Calculated properties

When TiTe2 (P-3m1) is measured, the volume is 26.76 Å³/atom (diffraction). We ran rev-vdW-DF2 on TiTe2 (space group Cmce) and found that its volume per atom is 27 Å3/atom.